Calculations on ErAu4 (space group No. 87) with GGA-PBEsol yield a volume of 18.5 Å³ per atom.
Calculations on Li2RhGa (space group No. 216) with PET-OMAD-S (machine-learned potential) yield a volume of 12.9 Å³ per atom. In experiments on it, the volume is 13.72 Å³/atom (diffraction).